First-principles data

- Ti3GeO8 in P2/m, (102) surface, against: GaAs: r²SCAN semilocal ionization energy 7.51 eV, semilocal electron affinity χ = E<sub>vac</sub> − E<sub>C</sub> 5.48 eV
- monoclinic CrHgO<sub>6</sub>Te in C2/c: HSE06 calculated E<sub>g</sub> (direct) 2.68 eV, calculated band-gap energy (incl. SOC) 2.62 eV
- hR24-tungsten triboride: r2SCAN+rVV10 volumetric mass density 9.86 g/cm3, decomposition energy (negative if stable) -15 meV atom⁻¹, cohesive energy E<sub>c</sub> 7.13 eV per atom, D(E<sub>F</sub>) 0.09 per eV per atom
- low-temperature trivanadium pentoxide: r2SCANh volume 10.2 Å^3/atom [measured: volume = 10.24 Å³/atom (diffraction)]
- rhombohedral S<sub>2</sub>Tm<sub>3</sub> in R-3m: r²SCAN volume 22.6 Å^3/atom
- TbTi₄N₆ (terbium titanium nitride) in Cmcm, no. 63: r²SCAN E<sub>f</sub> -1.83 eV per atom
- monoclinic N<sub>6</sub>Pr<sub>5</sub>U in C2/m, neutral N vacancy: r2SCAN+rVV10 (remark: 4f moments left out) net moment change per monovacancy (ΔM<sub>vac</sub>) -0.21 μB
- In2TeSe in P-6m2: HSE06 calculated VBM–CBM gap 0.76 eV